{"formula": "Zn3PSb", "sg": "Pmm2", "xc": "GGA-PBE", "density of electronic states g(E) within roughly 0.2 eV on either side of the Fermi level [states/eV per atom]": 0.173}
{"formula": "hafnium lead silicide (Hf2PbSi)", "sg": "Pmn21", "xc": "GGA-PBE", "formation energy per atom [eV/atom]": -0.18}
{"formula": "α-PbO2-type GeO2", "experiment": "GeO2 (rutile, P42/mnm): band gap = 4.68 eV", "xc": "HSE06@PBE", "theoretical bandgap energy [eV]": 3.13}
{"formula": "CaCdSn2", "sg": "P4/mmm", "case": "+2.4% biaxial strain in the (001) plane", "xc": "PET-OMat-S (machine-learned potential)", "lowest ω_opt(Γ) (< 0 if imaginary) [cm-1]": 36.80}
{"formula": "potassium lanthanum titanium oxide (KLaTi2O6)", "sg": "Amm2", "xc": "GGA-PBE", "lowest ω_opt(Γ) (< 0 if imaginary) [cm-1]": 59.29, "average electronic part of the relative permittivity": 6.098, "orientationally averaged refractive index in the long-wavelength limit": 2.470}
{"formula": "indium aluminum nitride (InAlN2)", "sg": "Cm", "case": "+1.6% biaxial strain in the (001) plane", "xc": "PBE+D3", "electron effective mass [mₑ]": 0.15}
{"formula": "Ni4SiTi3", "sg": "Pm", "xc": "PET-OMat-S (machine-learned potential)", "average volume per atom [Å³/atom]": 13.0}
{"formula": "LiFe6SnGe3", "sg": "R3m", "xc": "GGA-PBE", "density of electronic states g(E) within roughly 0.4 eV on either side of the Fermi level [states/eV per atom]": 0.758, "degree of spin polarisation around EF [%]": -34.40, "maximum site-projected spin moment [Bohr magnetons]": 2.138}
{"formula": "hexagonal diamond Si", "sg": "P63/mmc", "xc": "GGA-PBE", "lowest ω_opt(Γ) (< 0 if imaginary) [cm-1]": 107.8}
{"formula": "Si3CO8", "sg": "Cmmm", "xc": "GGA-PBEsol", "theoretical lowest direct band-gap energy E_dir [eV]": 2.093}
{"formula": "Sc2In2Al3N7", "sg": "R3m", "case": "-3% biaxial strain in the (0001) plane", "xc": "r²SCAN", "a [angstrom]": 2.992, "unit cell dimension c [angstrom]": 53.78, "density [g/cc]": 5.958, "average nearest-neighbor distance [angstrom]": 2.119, "shortest N–neighbor distance in the first coordination shell [angstrom]": 2.050, "longest N–X distance (X = first-shell neighbor) [angstrom]": 2.267}
{"formula": "scandium chromium hydride (ScCrH2)", "sg": "Pmmm", "xc": "DFT-LDA", "remark": "doubtful: it includes the strain energy of another functional's geometry", "formation energy per atom [eV/atom]": -0.26}
{"formula": "14H-SiC", "case": "-0.8% uniaxial strain along [1-100]", "experiment": "unstrained SiC (P3m1): volume = 10.35 Å³/atom (diffraction)", "xc": "GGA-PBEsol", "average volume per atom [Å³/atom]": 10.3}
{"formula": "AlPS4", "sg": "P-42c", "case": "+3% biaxial strain in the (001) plane", "xc": "PET-MAD-S 1.6+D3(BJ) (machine-learned potential)", "lowest ω_opt(Γ) (< 0 if imaginary) [cm-1]": 70.56}
{"formula": "L12 Fe3Pt", "sg": "Pm-3m", "case": "+2% uniaxial strain along [001]", "experiment": "unstrained Fe3Pt (Pm-3m): ordered moment = 2.7 μB (for Fe)", "xc": "GGA-PBEsol", "density of electronic states g(E) within roughly 0.2 eV on either side of the Fermi level [states/eV per atom]": 1.139, "degree of spin polarisation around EF [%]": -40.89, "maximum site-projected spin moment [Bohr magnetons]": 2.563, "elastic strain energy [meV per atom]": 1.201, "uniaxial normal stress (compression negative) [GPa]": 1.416}
{"formula": "intermetallic CoPt", "sg": "Pm-3m", "experiment": "CoPt (P4/mmm): ordered moment = 1.7 μB (powder, for Co, neutron diffraction)", "xc": "GGA-PBE", "density of electronic states g(E) within roughly 0.2 eV on either side of the Fermi level [states/eV per atom]": 1.625, "mean Fermi speed [10⁵ m/s]": 2.454, "degree of spin polarisation around EF [%]": -86.64, "maximum site-projected spin moment [Bohr magnetons]": 1.965}
{"formula": "rock salt SrTe", "sg": "Fm-3m", "experiment": "smallest direct gap = 3.6 eV (optical spectroscopy)", "xc": "GGA-PBEsol", "theoretical lowest direct band-gap energy E_dir [eV]": 2.318}
{"formula": "lithium beryllium antimonide (LiBeSb)", "sg": "P63mc", "experiment": "volume = 16.78 Å³/atom (diffraction)", "xc": "PET-MAD-S 1.6 (machine-learned potential)", "average volume per atom [Å³/atom]": 16.9}
{"formula": "TaNbRu2", "sg": "P4/mmm", "case": "+1.6% biaxial strain in the (001) plane", "xc": "GGA-PBEsol", "remark": "doubtful", "elastic strain energy [meV per atom]": 7.416}
{"formula": "Bi2SbSe3", "sg": "P-3m1", "xc": "DFT-LDA", "formation energy per atom [eV/atom]": -0.17}
{"formula": "lanthanum telluride (LaTe3)", "case": "two-dimensional structure", "xc": "GGA-PBE", "density of electronic states g(E) within roughly 0.2 eV on either side of the Fermi level [states/eV per atom]": 0.230}
{"formula": "tantalum nitride (TaN)", "sg": "P63mc", "xc": "GGA-PBE", "remark": "doubtful", "mean Fermi speed [10⁵ m/s]": 2.778}
{"formula": "Ga2PAs", "sg": "P-4m2", "case": "on the lattice of Al2PAs", "xc": "GGA-PBEsol", "electron effective mass [mₑ]": 0.06}
{"formula": "intermetallic CoNi2Al6", "sg": "P-3m1", "xc": "DFT-LDA", "density of electronic states g(E) within roughly 0.2 eV on either side of the Fermi level [states/eV per atom]": 0.556}